Simulation summary

When the Ir-Zn-Al-Ga compound Ir6Zn3Al2Ga in Immm, orthorhombic (+1.2% [001]/[010] shear strain) is calculated with r2SCAN+SOC, the density of states within about 0.4 eV of the Fermi energy is 0.310 states/eV per atom.

We ran DFT-r2SCAN on B2 RhAl (under biaxial strain of -3% in the (110) plane, other dimensions fixed) and found that its computed band gap is 0.00 eV.

In experiments on BP (F-43m), the smallest direct gap is 4.25 eV (film, photo- and electroreflectance). We ran PBEsol+D3(BJ) on zinc-blende BP in F-43m (+1.5% shear strain between [110] and [001]) and found that its computed smallest valence-to-conduction band gap at the same k-point is 3.209 eV.

We ran rMS-RPBEl on InAl2N3 (indium aluminum nitride) in P-3m1, trigonal (under uniaxial strain of +3% in the [1-100] direction) and found that its volume is 10.1 Å^3/atom.

When InAl3P3As in P3m1, trigonal is calculated with SCAN+rVV10, the volume is 22.1 Å^3/atom.

When SiS2 in P3221, trigonal (under 1.5 GPa) is calculated with DFT-HSE06, the computed band gap is 3.42 eV.

When the W-Ru compound W3Ru in Immm, orthorhombic (constrained to the V3Ru lattice) is calculated with DFT-HSE06, the computed band gap is 0.00 eV.

When Ba2CaMgZn2Se6 in C2/m, monoclinic is calculated with DFT (LDA), the heat of formation is -1.55 eV atom⁻¹.

When gamma-TiCu in P4/nmm (+1.5% shear strain between [100] and [001]) is calculated with HISS, the computed band gap is 0.00 eV.

When the Nb-Au-Al compound NbAuAl in P-6m2, hexagonal is calculated with DFT (LDA), the volume is 16.3 Å^3/atom.

When the Co-Li-Sn compound Co2LiSn in Fm-3m, cubic (constrained to the Co2FeSn lattice) is calculated with PET-OMat-S (machine-learned potential), the wavenumber of the lowest-lying optical phonon at the Brillouin zone centre (negative if imaginary) is 168.3 cm-1.

We ran LAK on the Ta-Rh-Ni compound TaRhNi in P63/mmc, hexagonal and found that its computed band gap is 0.00 eV.